{"formula": "In", "sg": "Fm3̄m", "experiment": "In (I4/mmm): volume = 26.14 Å³/atom (diffraction)", "xc": "DFT (LDA)", "volume [Å³/atom]": 25.1}
{"formula": "YSc₄InN₆", "sg": "Cm", "case": "+3.6% [010]/[001] shear strain", "xc": "DFT-r2SCAN", "remark": "doubtful", "mean electronic relative permittivity": 8.793, "long-wavelength refractive index (mean over directions)": 2.965}
{"formula": "MnRuPt₃Ni₃", "sg": "P4mm", "case": "+2% equibiaxial strain in (001)", "xc": "DFT-PBE", "strain normal to the (001) plane [%]": -2.479}
{"formula": "HFeO₂", "sg": "P1̄", "case": "pressure: 6 GPa", "xc": "DFT-PBEsol", "longest distance from H to its first shell of neighbours [Å]": 1.196, "change in volume [%]": -3.726}
{"formula": "Ag₂In", "sg": "P6₃/mmc", "xc": "DFT-PBE", "volume [Å³/atom]": 19.6}
{"formula": "Eu₂Sc₂Ni₇Ge₂", "sg": "Pbam", "xc": "PBE+U", "volume [Å³/atom]": 16.3}
{"formula": "IrSb₃", "sg": "Im3̄", "case": "keeping the CoSb₃ lattice", "xc": "PET-OMAD-S (machine-learned potential)", "shear modulus (Hill average) [GPa]": 67.61, "Young's modulus (Hill average) [GPa]": 178.1, "elastic constant C11 [GPa]": 290.5, "elastic constant C12 [GPa]": 98.70, "elastic constant C44 [GPa]": 53.33, "Poisson's ratio (Hill average)": 0.318}
{"formula": "AlTaO₄", "sg": "P4̄m2", "case": "keeping the ScTaO₄ lattice", "xc": "DFT-HSE06", "theoretical smallest direct gap [eV]": 4.006}
{"formula": "BaV₂Sb₂O₇", "sg": "R32", "xc": "DFT-r2SCAN", "magnetic moment [μB/atom]": 0.00}
{"formula": "FeSi-type MnSi", "experiment": "saturation moment per atom = 0.2 μB (below Curie temperature)", "xc": "LDA (VWN)", "magnetic moment [μB/atom]": 0.40}
{"formula": "TiWRh2", "sg": "P4/mmm", "case": "+0.8% biaxial strain in the (001) plane", "xc": "DFT-PBEsol", "volume [Å³/atom]": 14.6}
{"formula": "AlH3", "sg": "Pnnm", "case": "-4.5% biaxial strain in the (010) plane", "experiment": "unstrained AlH3 (Pnnm): volume = 9.52 Å³/atom (293 K, diffraction)", "xc": "PET-OMat-S+D3(BJ) (machine-learned potential)", "volume [Å³/atom]": 8.7}
{"formula": "CsBaI3", "sg": "Pm-3m", "xc": "AM05", "remark": "doubtful", "hole mass (harmonic mean over directions) [m_e]": 1.553}
{"formula": "SnGe2SiO8", "sg": "Imm2", "xc": "PW91", "hole mass (harmonic mean over directions) [m_e]": 1.382}
{"formula": "CaAl₂Si₂O₈", "sg": "P3̄c1", "experiment": "CaAl2Si2O8 (P-1): volume = 12.87 Å³/atom (diffraction)", "xc": "DFT-PBE", "volume [Å³/atom]": 13.2}
{"formula": "BaCd₂P₂", "sg": "P3̄m1", "case": "+0.8% equibiaxial strain in (0001)", "experiment": "unstrained BaCd2P2 (P-3m1): band gap = 1.51 eV (extrapolated with Varshni's formula, for 0 K, by photoluminescence)", "xc": "DFT-PBEsol", "theoretical smallest direct gap [eV]": 0.503}